DFT results

TaNb3N4 in Pm, -1% uniaxial strain along [010]
functional: PET-OMat-S (machine-learned potential)
volume: 13.3 Å^3/atom

Sn in P4₃2₁2, tetragonal
functional: PBEsol
volume: 29.5 Å^3/atom
experimental value: Sn (I41/amd): volume 27.05 Å³/atom (diffraction)

C1 N1 Nb2 in Imma, orthorhombic
functional: PBE
volume: 11.1 Å^3/atom

Ge1 O8 Si2 Sn1 in P1, triclinic, (001)-plane biaxial strain: -3%
functional: PBE
volume: 16.4 Å^3/atom

Ge1 S4 Si1 in P4̄m2, tetragonal
functional: LDA
volume: 20.4 Å^3/atom

As2 S2 Sc2 Zr1 in Pmmm, orthorhombic, (010)-plane biaxial strain: -3%
functional: SevenNet-l3i5 (machine-learned potential)
volume: 20.6 Å^3/atom

Ga1 In1 O6 Sc2 in P3̄m1, trigonal, (0001)-plane biaxial strain: -2%
functional: SevenNet-0 (machine-learned potential)
volume: 12.3 Å^3/atom

Al1 N2 Nb1 in P3̄m1, trigonal, (0001)-plane biaxial strain: +1.2%
functional: LDA
volume: 9.6 Å^3/atom

rock-salt ZrN, -1.6% strain applied along the [110] axis
functional: SevenNet-l3i5 (machine-learned potential)
volume: 12.2 Å^3/atom
experimental value: unstrained ZrN (Fm-3m): volume 11.99 Å³/atom (diffraction)

C1 O8 Si2 Sn1 in C2, monoclinic
functional: MACE-MPA-0 (machine-learned potential)
volume: 12.6 Å^3/atom

MgZnO2 in P3m1, -1% uniaxial strain along [0001]
functional: rigid-ion Morse (force field)
volume: 11.8 Å^3/atom

Cd1 Mg1 Na2 in P6₃/mmc, hexagonal
functional: PBE
volume: 28.4 Å^3/atom

Al1 B1 N2 in P3m1, trigonal, (0001)-plane biaxial strain: -3.6%
functional: MACE-MPA-0 (machine-learned potential)
volume: 7.8 Å^3/atom

Pt1 Re1 Se4 in P2/m, monoclinic
functional: rev-vdW-DF2
volume: 20.7 Å^3/atom

Tl2Te5 in I4/m, +0.8% biaxial strain in the (110) plane
functional: PBEsol
volume: 33.8 Å^3/atom

beta-SnSe
functional: rev-vdW-DF2
volume: 26.8 Å^3/atom
experimental value: SnSe (Fm-3m): volume 27.27 Å³/atom (diffraction)